DFT results

* BeCdSn2P4 (I-4): r2SCAN+rVV10 aa component of the lattice thermal conductivity tensor at 300 K (BTE with r2SCAN force constants) 19.31 W/m-K, κ_ph(300 K) parallel to b from the Peierls–Boltzmann equation at the r²SCAN level 19.31 W/m-K, r2SCAN BTE lattice thermal conductivity along c at 300 K 17.46 W/m-K, phonon mean free path at 50% cumulative lattice thermal conductivity at 300 K (BTE, r2SCAN) 421.0 nm, κ_L (avg., isotopically pure, 300 K, r2SCAN-BTE) 20.01 W/m-K, proportion of heat-carrying phonon scattering due to four-phonon interactions in an r2SCAN BTE calculation at 300 K 8.2 %
* cation-ordered orthorhombic zinc titanium nitride: r2SCANh formation enthalpy -1.10 eV atom⁻¹
* LaIrAs (I4_1md): phonons alone in r2SCAN, at 300 K r2SCAN electron mean free path at 300 K 2.1 nm
* SrMg2P2 (P-3m1): DFT-HSE06 calculated E_g 2.10 eV
* In4SnSe4 (Pa-3): r2SCAN, of the electrons alone, at long wavelengths linear birefringence 0.000, RI 2.989
* Ti5Re4Al (R-3m), spin-orbit: if heavy: Ziman's formula (on r2SCAN's electron-phonon coupling, with PBEsol's spin-orbit correction) d ln ρ_e-ph/dT at T = 300 K (r2SCAN, SOC-corrected where applicable) 0.385 % per K
* LuMoO4 (C2/c): DFT-r2SCAN net spin moment 0.00 μ_B/atom
* Sc2InO (Cmcm): DFT-r2SCAN formation enthalpy -1.88 eV atom⁻¹
* CaLa3Ir8 (R3m): DFT-r2SCAN r2SCAN resistivity of a square wire of width 8 nm at 300 K 153.0 micro-ohm cm
* alpha-strontium metasilicate (C2/c), (11-1)-oriented surface: DFT-r2SCAN specific surface energy 0.84 J m⁻²
* SrHg2Sn2 (C2/m): r2SCAN+rVV10, with independent particles extinction coefficient κ of the film at a wavelength of 248 nm 2.34, refractive index n of the film at 248 nm 0.92
* MgZn2Se3 (Cc): DFT-r2SCAN aa component of the lattice thermal conductivity tensor at 300 K (BTE with r2SCAN force constants) 11.99 W/m-K, κ_ph(300 K) parallel to b from the Peierls–Boltzmann equation at the r²SCAN level 10.69 W/m-K, r2SCAN BTE lattice thermal conductivity along c at 300 K 11.95 W/m-K, phonon mean free path at 50% cumulative lattice thermal conductivity at 300 K (BTE, r2SCAN) 156.5 nm, κ_L (avg., isotopically pure, 300 K, r2SCAN-BTE) 11.89 W/m-K, proportion of heat-carrying phonon scattering due to four-phonon interactions in an r2SCAN BTE calculation at 300 K 13.9 %; vs measured: MgZn2Se3 (alloy, P63mc): thermal conductivity 2.287 W/(m K) (295 K, photopyroelectric calorimetry)
* larnite (C2S), (100)-oriented surface: DFT-r2SCAN ionisation energy 6.10 eV
* Sc2CoIn (P4/mmm), wavelength: 633, thickness: 10: DFT-PBEsol b* value -2, metric chroma (C*) 3, solar absorptance of a flat surface 45 %, T_vis (daylight, 10 nm thick film) 23 %, energy width of the hyperbolic regime 0.00 eV, difference in %R between polarizations (λ = 633 nm) 3 points
* KBaYB6O12 (R3), (01-15) surface: DFT-r2SCAN specific surface energy 0.43 J m⁻²
* Zr8O3N (P2/m), (023) surface: DFT-r2SCAN E_vac − E_F 3.05 eV